DFT results

r2SCAN0 run on Sn6SiO8 (space group F-43m) finished: calculated largest energy gap near the Fermi level = 3.112 eV, calculated energy gap between occupied and unoccupied states = 3.112 eV
HSE12s run on Ca2MnSbO6 (space group P2_1/m), Fe substitutional on Mn (Fe_{Mn}), 1 in 4 (remark: not the ground state) finished: calculated largest energy gap near the Fermi level = 2.604 eV, calculated energy gap between occupied and unoccupied states = 2.604 eV, total spin magnetic moment of the cell = 17 Bohr magnetons, max. atomic spin moment ms = 4.276 Bohr magnetons
HSE06 run on BaB2SnO6 (space group R-3), Pb substituting for Sn, 1 in 4 finished: calculated largest energy gap near the Fermi level = 4.357 eV, calculated energy gap between occupied and unoccupied states = 4.357 eV
HSE06 run on HgTe (space group P3221) finished: calculated largest energy gap near the Fermi level = 1.322 eV, calculated energy gap between occupied and unoccupied states = 1.322 eV [expt.: HgTe (zincblende, F-43m): band gap = 0.0 eV (298 K, zero-gap, direct)]
HSE06 run on palmierite-type Ba3Nb2O8 (space group R-3m), Ir substituting for Nb, 1 in 4 finished: calculated largest energy gap near the Fermi level = 2.491 eV, calculated energy gap between occupied and unoccupied states = 2.491 eV
HISS run on CaTlBr3, In substituting for Ca in a sheet, 1 in 6 finished: calculated largest energy gap near the Fermi level = 2.127 eV, calculated energy gap between occupied and unoccupied states = 1.123 eV, total spin magnetic moment of the cell = 1 Bohr magnetons, max. atomic spin moment ms = 0.414 Bohr magnetons
HSE06 run on Fr2TlTaO4 (space group Imm2), neutral Tl vacancy defect (Vac_{Tl}), 32-atom cell finished: calculated largest energy gap near the Fermi level = 2.541 eV, calculated energy gap between occupied and unoccupied states = 1.474 eV, total spin magnetic moment of the cell = 1 Bohr magnetons, max. atomic spin moment ms = 0.182 Bohr magnetons
HSE06 run on Ba2HfSe4 (space group P21/m), neutral Hf vacancy, 28-atom cell finished: calculated largest energy gap near the Fermi level = 2.131 eV, calculated energy gap between occupied and unoccupied states = 2.131 eV
HSE06 run on LiBa2AlS4 (space group P2_1/m), Br substitutional on S (Br_{S}) (site 1 of 3), 1 in 16 finished: calculated largest energy gap near the Fermi level = 3.199 eV, calculated energy gap between occupied and unoccupied states = 0.000 eV
r2SCAN+D4 run on NaAgIn2Te4 (space group I-4) finished: calculated largest energy gap near the Fermi level = 1.053 eV, calculated energy gap between occupied and unoccupied states = 1.053 eV
DD-r2SCANH run on NbSe2ICl (space group P-1), S substituting for Cl, 1 in 6 finished: calculated largest energy gap near the Fermi level = 1.515 eV, calculated energy gap between occupied and unoccupied states = 1.515 eV, total spin magnetic moment of the cell = 1 Bohr magnetons, max. atomic spin moment ms = 0.613 Bohr magnetons
HSE12s run on zircon-type ZrSiO4, vanadium substitutional on Zr, 1 in 8 finished: calculated largest energy gap near the Fermi level = 4.220 eV, calculated energy gap between occupied and unoccupied states = 4.220 eV, total spin magnetic moment of the cell = 1 Bohr magnetons, max. atomic spin moment ms = 0.968 Bohr magnetons [expt.: undoped ZrSiO4 (body-centred tetragonal, I41/amd): band gap = 6.5 eV (approximate)]
HSE03 run on BeCdSe2 (space group P-4m2), neutral Cd vacancy defect (Vac_{Cd}), 32-atom cell finished: calculated largest energy gap near the Fermi level = 1.659 eV, calculated energy gap between occupied and unoccupied states = 0.378 eV, total spin magnetic moment of the cell = 2 Bohr magnetons, max. atomic spin moment ms = 0.254 Bohr magnetons
HSE06 run on RbMgSbBr6 (space group P312), Te substitutional on Br (Te_{Br}), 16.7% Te (remark: doubtful: the k-mesh, or the interpolation on it, may be too coarse) finished: calculated largest energy gap near the Fermi level = 1.154 eV, total spin magnetic moment of the cell = 0.000 Bohr magnetons, max. atomic spin moment ms = 0.000 Bohr magnetons
HISS run on ZnFePO5 (space group P-1) (remark: doubtful) finished: calculated largest energy gap near the Fermi level = 4.481 eV
HSE06 run on MgB7 (space group Imma), Sn substitutional on B (Sn_{B}) (site 5 of 5), 1 in 56 finished: calculated largest energy gap near the Fermi level = 1.281 eV, calculated energy gap between occupied and unoccupied states = 0.000 eV [expt.: undoped MgB7 (Imma): band gap = 1.9 eV (single crystal, UV-vis spectroscopy)]